Computed values

Calculations on a freestanding sheet of InSbSeTe₂ with DFT (PBEsol) (remark: doubtful) yield an electron affinity of 4.89 eV.
With WC, we obtain for CGeSn₂ in Pm, #6 a density of states within about 0.4 eV of the Fermi level of 0.322 states/eV per atom.
With DFT (PBE), we obtain for Al₂GaIn₄P₇ in R3m, #160 a volume of 24.0 Å³ per atom.
Calculations on SiTaZr in Pnma, #62 with MACE-MPA-0 (machine-learned potential) yield an energy of formation of -0.74 eV per atom.
With MACE-MPA-0 (machine-learned potential), we obtain for ordered In₀.₄Ga₀.₆P in R3m, #160 an energy of formation of -0.32 eV per atom.
With PBE+D3(BJ), we obtain for zinc-blende BeS in F-43m a hole mass (harmonic mean over directions) of 0.459 m_e.
With PBE+U, we obtain for FeZr2O5 in Cmcm a volume of 14.1 Å³ per atom.
Calculations on Bi2InGaO6 in P-6m2 with SevenNet-0 (machine-learned potential) yield a bulk modulus of 139 GPa.
Calculations on Fe₄Ni₃Pt in C2/m, #12 (+0.5% biaxial strain in the (001) plane) with SevenNet-0 (machine-learned potential) yield a volume of 11.8 Å³ per atom.
With DFT (LDA), we obtain for AlAs₃B₂ in P3m1, #156 (+1.6% biaxial strain in the (0001) plane) a density of states within about 0.4 eV of the Fermi level of 0.236 states/eV per atom, an energy relative to the unstrained cell of 7.785 meV/atom and a mean in-plane stress, positive in tension of 4.511 GPa.
Calculations on a freestanding sheet of Cl₂Co (+3.6% biaxial strain in its plane) with DFT (r2SCAN) yield a net moment of 1.00 μB per atom.
With DFT (LDA), we obtain for ordered Mg₀.₅Zn₀.₅O in P3m1, #156 a calculated smallest direct gap of 1.657 eV. Experiment gives Mg0.5Zn0.5O (alloy, P63mc) a band gap of 4.5 eV (film).
With GW (G0W0@PBEsol), we obtain for zincblende AsGa (-3% biaxial strain in the (001) plane) a calculated smallest direct gap of 0.993 eV. As measured, unstrained AsGa (cubic, F-43m) has a band gap of 1.4 eV (298 K).
Calculations on STeW in R3m, #160 (+1% biaxial strain in the (0001) plane, other dimensions held) with GW (G0W0@PBE) yield a calculated band gap of 0.78 eV.
Calculations on Cu₆S₅Se in P3m1, #156 (at 1.5 GPa) with PET-OMat-S (machine-learned potential) yield a volume of 17.2 Å³ per atom.
With DFT (PBEsol), we obtain for CsCl-type CuY a volume of 20.1 Å³ per atom.
With MACE-MPA-0 (machine-learned potential), we obtain for ZrW2TiSi4 in Pm (-0.75% biaxial strain in the (001) plane) (remark: doubtful: it relaxed to a cell whose proportions differ from the given one's by over 8%) a volume of 14.9 Å³ per atom.
With PBE0, we obtain for rocksalt NY (-1.6% biaxial strain in the (001) plane) a calculated smallest direct gap of 2.197 eV. In the lab, unstrained NY (Fm-3m) shows a smallest direct gap of 1.45 eV (powder, optical absorption edge).
Calculations on MoS₂Se₂W in P6̄m2, #187 with PBE+D3(BJ) (remark: doubtful) yield a static permittivity of 13.5.
With PBE0@PBE, we obtain for a freestanding sheet of ordered W₀.₅Mo₀.₅Se₂ a calculated band gap of 2.68 eV.
Calculations on Eu₄Hg₂₄Lu in I4̄3m, #217 with PBE+U yield an energy of formation of -0.22 eV per atom.
With DFT (PBEsol), we obtain for ordered Hg₀.₅Zn₀.₅Te in R3̄m, #166 a density of states within about 0.2 eV of the Fermi level of 0.570 states/eV per atom and a mean Fermi velocity of 6.738 10⁵ m/s.
With WC, we obtain for Sr2HfRuO6 in P4/mmm a density of states within about 0.2 eV of the Fermi level of 0.284 states/eV per atom, a spin polarisation near the Fermi level of -38.34 % and a largest spin moment on one atom of 1.285 μB.
Calculations on NaBiTi2O6 in P4mm with GW (G0W0@PBE) yield a calculated smallest direct gap of 4.179 eV. Experimentally, Na0.5Bi0.5TiO3 (alloy, R3c) has an optical gap of 3.03 eV (ceramic, direct-gap Tauc extrapolation, UV-visible Tauc plot).